Calculated properties

CdAg2O4 (I41/a, #88) by GW (G₀W₀@r2SCAN) => calculated smallest direct gap 1.840 eV
CaAl2Si2-type Cd2BaAs2, at 0.5 GPa by HSE06 => calculated smallest direct gap 0.983 eV; vs experiment: Cd2BaAs2 (P-3m1) at ambient pressure: band gap 0.73 eV (powder, photoluminescence)
HfPt2S2Se4 (Cm) by DD-RSH-CAM => calculated smallest direct gap 1.449 eV
KNaTeBr6 (P312), +0.5% uniaxial strain along [11-20] by HSE06 => calculated smallest direct gap 3.310 eV
gallium orthotantalate (Cmmm, #65), +3% uniaxial strain along [100], other dimensions held by rSCAN => calculated smallest direct gap 2.354 eV
tetradymite (Bi2Te2S) (R-3m), +3.38% shear strain between [1-100] and [0001] by evGW0@r2SCAN => calculated smallest direct gap 0.731 eV; vs experiment: unstrained Bi2Te2S (R-3m): band gap 0.22 eV (polycrystal, from the Seebeck coefficient against temperature)
Zn3YP3 (P63/mmc, #194) by MN12-SX => calculated smallest direct gap 1.958 eV
CsZnAs (P63/mmc) by HSE06 => calculated smallest direct gap 1.022 eV
In2Sc2LaN5 (Imm2, #44) by r²SCAN => calculated smallest direct gap 1.177 eV
NbTaMg4N6 (Cm, #8) by r2SCANh => calculated smallest direct gap 4.045 eV
CaB2SiO6 (R-3, #148), +1% biaxial strain in the (11-20) plane by HSE06 => calculated smallest direct gap 7.933 eV
Zn4Cd2SeS5 (P1, #1) by r²SCAN => calculated smallest direct gap 2.022 eV
PbCO2Cl (C2/m, #12), -2% biaxial strain in the (010) plane by HSE06 => calculated smallest direct gap 4.309 eV
Pb6STe5 (C2/m, #12) by PBEsol => calculated smallest direct gap 0.578 eV
SbNbO4 (Cmc21, #36), -1.6% biaxial strain in the (001) plane by HSE06 => calculated smallest direct gap 3.575 eV, energy relative to the unstrained cell 5.100 meV/atom, mean in-plane stress, positive in tension -3.683 GPa; vs experiment: unstrained SbNbO4 (Pna21): band gap 3.1 eV (powder, diffuse reflectance)
ferroelectric orthorhombic hafnium(IV) oxide, at 2.5 GPa by LDA => calculated smallest direct gap 4.517 eV; vs experiment: HfO2 (phase not stated) at ambient pressure: smallest direct gap 5.9 eV
Al2GaInN4 (C2/m, #12), at 12 GPa by GLLB-SC => calculated smallest direct gap 4.469 eV
Ba2Mg2SeS3 (Pmm2), -1% uniaxial strain along [001] by PBEsol => calculated smallest direct gap 2.059 eV
MgSi2O5 (Cmcm) by DD-RSH-CAM+SOC => calculated smallest direct gap 9.104 eV
Al2CaC2 (P-3m1, #164), at 2 GPa by M06-SX => calculated smallest direct gap 2.948 eV
CsRbK2Cl4 (P2/m) by PBEsol => calculated smallest direct gap 4.901 eV
GaSc2N3 (P-3m1, #164), +0.5% biaxial strain in the (0001) plane by rVV10 => calculated smallest direct gap 1.990 eV
Al3GaInP5 (Imm2, #44), -1% biaxial strain in the (001) plane by optB88-vdW => calculated smallest direct gap 1.719 eV
Pb7S5Se2 (R3m, #160) by GAM => calculated smallest direct gap 1.746 eV